Calculated properties

crystal & symmetry & method & remark & formation enthalpy [eV/atom] & measured \\
\hline
Se4 Sn1 Zn3 & P4/mmm, tetragonal & LAK & doubtful: it includes the strain energy of another functional's geometry & -0.38 & - \\
Bi1 O3 Ru1 & R3c, rhombohedral & LAK & doubtful: it includes the strain energy of another functional's geometry & -1.17 & - \\
Re1 S2 Se2 W1 & P3m1, trigonal & LDA & doubtful: it includes the strain energy of another functional's geometry & -0.55 & - \\
Ge1 Na6 Te1 & Pmmm, orthorhombic & PBE & doubtful: it includes the strain energy of another functional's geometry & -0.27 & - \\
Al1 B1 N2 & P-6m2, hexagonal & rVV10 & - & -0.52 & - \\
Bi1 Nb1 O6 Pb2 & Amm2, orthorhombic & AM05 & - & -1.64 & - \\
As1 Ga1 In2 Sb2 & Imm2, orthorhombic & PET-OMat-S (machine-learned potential) & - & -0.14 & - \\
niobium dioxide (NbO₂) & Fm-3m, cubic & MACE-MPA-0 (machine-learned potential) & - & -2.42 & NbO2 (I41/a): formation enthalpy -2.75 eV/atom (298 K, thermochemical tables) \\